PdCoSi4 [P4/mmm], +2.25% biaxial strain in the (001) plane by DFT-PBEsol => a-axis lattice constant 3.871 Å, length of lattice vector c 5.671 Å, density 5.426 g/cc, average nearest-neighbour interatomic distance 2.352 Å, distance from cobalt to the closest atom in its first coordination shell 2.328 Å, longest Co bond length in the first coordination shell 2.328 Å
N₂NbZr [#164] by LAK (remark: doubtful: it includes the strain energy of another functional's geometry) => formation enthalpy -1.3 eV atom⁻¹
TiO2 [P3121], +1.6% uniaxial strain along [1-100] by DFT-PBEsol => a-axis lattice constant 5.775 Å, length of lattice vector c 6.225 Å, density 2.236 g/cc, average nearest-neighbour interatomic distance 1.809 Å, distance from oxygen to the closest atom in its first coordination shell 1.807 Å, longest O bond length in the first coordination shell 1.811 Å [measured: unstrained TiO2 (phase not stated): density = 4.2 g/cm³ (300 K)]
CaGa₂ [#227] by DFT (LDA) => formation enthalpy -0.5 eV atom⁻¹ [measured: CaGa2 (P63/mmc): formation enthalpy = -116 kJ/mol (give or take 0.05, at 298 K, by liquid-gallium solution calorimetry)]
LaNaO₆Ti₂ [#123] by MACE-MPA-0 (machine-learned potential) => lowest optical phonon frequency at Γ (imaginary shown as negative) -40.28 cm⁻¹
bcc In, starting from a body-centered cubic lattice by DFT-PBEsol => volume per atom 26 A^3/atom [measured: In (I4/mmm): volume = 25.49 Å³/atom (diffraction)]
ordered Na₀.₈Li₀.₂F [#139] by PET-MAD-S 1.6 (machine-learned potential) => C44 29.87 GPa
As₂Ba₂Sn [#36] by MACE-MPA-0 (machine-learned potential) => isotropic shear modulus μ (Hill approximation) 15.83 GPa, Young's modulus (Voigt–Reuss–Hill average) 40.89 GPa, Poisson's ratio (Voigt–Reuss–Hill average) 0.291, aggregate compressional wave velocity V_P 3.177 km/s, speed of sound (shear waves, polycrystal) 1.723 km/s, elastic Debye temperature θ_D 177.0 K
FeNiOS [#160] by DFT-PBEsol (remark: doubtful) => average DOS within approximately ±0.2 eV of the Fermi level 0.540 states/eV per atom, Fermi velocity averaged over the Fermi surface 1.703 10⁵ m/s, spin polarization around the Fermi energy -37.59 %, maximum site-projected spin moment 2.891 μ_B
Pb₃Si₃V₁₀ [#189] by WC => average DOS within approximately ±0.4 eV of the Fermi level 0.880 states/eV per atom
CrO₂Pb [#123] by PBEsol+U (remark: doubtful) => harmonic average of the effective mass of holes over crystal directions 2.703 m_e
HgMgSeTe [P4/mmm] by DFT (LDA) => formation enthalpy -0.5 eV atom⁻¹
CdInAlO4 [R3m] by DFT-PBE => volume per atom 13 A^3/atom
Ag₂O₆SbTa [#148], +5.4% [11̄00]/[0001] shear strain by PET-OMat-S (machine-learned potential) => E_strain 8.651 meV per atom, shear stress 4.315 GPa
AlGaInP₃ [#44] by DFT-PBE => formation enthalpy -0.4 eV atom⁻¹
AsGa₃NP [#8], (001) biaxial strain, ε = +1% by DFT-PBEsol => volume per atom 18 A^3/atom
ZrSiO4 [Cmmm], at 3 GPa by DFT-PBE => harmonic average of the effective mass of holes over crystal directions 1.692 m_e
Cl₄Zr [#13], at the lattice parameters of SnCl₄ by PBE+D3(BJ) => calculated E_g^dir 3.567 eV
HfZr2Ti2N5 [R-3m], -1% uniaxial strain along [0001] by DFT-PBEsol => avg. transverse strain ε_T 0.302 %
PbCd6HgSe8 [Pm] by DFT-PBEsol => distance from selenium to the closest atom in its first coordination shell 2.626 Å, longest Se bond length in the first coordination shell 2.880 Å
SiGe [P-3m1], -4.5% uniaxial strain along [0001], other dimensions held by GFN1-xTB (tight binding) => lowest optical phonon frequency at Γ (imaginary shown as negative) 38.50 cm⁻¹
Al₂BaHfO₆ [#155] by DFT-PBEsol => formation enthalpy -3.0 eV atom⁻¹
Al₃CrNd₂ [#194] by DFT-PBE (remark: 4f levels left out) => calculated lowest unoccupied minus highest occupied band energy on the Brillouin-zone sampling grid (can exceed the band gap, 0 if smaller than 0.1 eV) 0.00 eV
F₆InK₂Mn [#225] by PBE+U => volume per atom 17 A^3/atom
Mo₂W₅ [#139], under biaxial strain of +2.4% in the (001) plane, other dimensions fixed by DFT-PBEsol => average DOS within approximately ±0.2 eV of the Fermi level 0.525 states/eV per atom, E_strain 39.91 meV per atom, ⟨σ_∥⟩ (tension positive) 15.95 GPa
Mg2PCl [R3m] by HSE06@PBE => calculated E_g^dir 1.028 eV
GaSe, freestanding sheet, both in-plane lattice constants changed by +1.6% by LAK (remark: without LO-TO splitting) => maximum zone-center phonon frequency (no LO-TO splitting) 308 cm⁻¹
beta-Sn [#141], 2 GPa by DFT-PBE => average DOS within approximately ±0.2 eV of the Fermi level 0.446 states/eV per atom, Fermi velocity averaged over the Fermi surface 13.25 10⁵ m/s, direction-averaged ω_p 9.461 eV, Drude plasma frequency for light polarized in the basal plane 9.707 eV, unscreened plasma frequency along c 8.948 eV, ⟨ρλ⟩ (orientational average) 8.084 10⁻¹⁶ Ω m²
CuIn4 [C2/m], at 3 GPa by DFT-PBEsol => longest Cu bond length in the first coordination shell 2.682 Å, volumetric strain -5.049 %
NaNbS₃ [#161] by DFT-PBEsol (remark: doubtful) => mean electronic dielectric constant ε_∞ 15.10, long-wavelength refractive index n_∞ averaged over polarisation directions 3.886
N₈SiTi₅ [#216], (001) biaxial strain, ε = -2% by DFT-r2SCAN => harmonic average of the effective mass of holes over crystal directions 0.677 m_e, E_strain 11.85 meV per atom, ⟨σ_∥⟩ (tension positive) -9.131 GPa
Al₂InN₃ [#9], (010) biaxial strain, ε = -1.5% by DFT-PBEsol => longest N bond length in the first coordination shell 2.159 Å, perpendicular strain ε_⊥ along the (010) normal 1.098 %